First-principles data

1. CaIrO3-type MgGeO3, at 4 GPa: HSE06 hybrid DFT volume 8.9 Å³ per atom [experiment: MgGeO3 (C2/c) at ambient pressure: volume 10.88 Å³/atom (293 K, diffraction)]
2. Sc2Ni2Zn (Immm, no. 71), -2.25% biaxial strain in the (010) plane: DFT (PBEsol) density of states within about 0.2 eV of the Fermi level 0.660 states/eV per atom, energy relative to the unstrained cell 10.13 meV/atom, mean in-plane stress, positive in tension -4.550 GPa
3. Cs2NiTeO6 (P-3m1, no. 164), at 12 GPa: DFT-LDA calculated smallest direct gap 1.689 eV
4. FeIr3Ga2 (P4/mmm), -1% biaxial strain in the (110) plane: r2SCAN meta-GGA calculated band gap 0.00 eV
5. Mn4FePd3 (Pmmm, no. 47): DFT (PBEsol) calculated band gap 0.00 eV
6. Co2Cu5Al (R-3m, no. 166), -1.5% uniaxial strain along [0001]: EAM (force field) volume 12.1 Å³ per atom
7. Mn2Fe3Pt2Ni3 (P4/mmm): PET-OMat-S (machine-learned potential) (remark: not the ground state) energy of formation -0.11 eV per atom
8. Co2Ni3Pd3 (P2/m, no. 10), +1% uniaxial strain along [010]: DFT (PBEsol) density of states within about 0.2 eV of the Fermi level 1.171 states/eV per atom, spin polarisation near the Fermi level -70.49 %, largest spin moment on one atom 1.845 μB, energy relative to the unstrained cell 0.885 meV/atom, uniaxial stress, positive in tension 2.183 GPa
9. ordered Ge0.75Sn0.25Se0.5Te0.5 (P4/mmm, no. 123): PET-OMAD-S (machine-learned potential) (remark: without LO-TO splitting) top optical phonon 153 cm⁻¹
10. Co2Ni2IrAl5 (P2/m): DFT (PBEsol) net moment 0.06 μB per atom
11. LaSc3As4Se4 (Pm, no. 6), +2.25% biaxial strain in the (010) plane, other dimensions held: M06 calculated band gap 1.14 eV
12. SnBrI (Pnma), +1.5% biaxial strain in the (001) plane: DFT-LDA hole mass (harmonic mean over directions) 0.568 m_e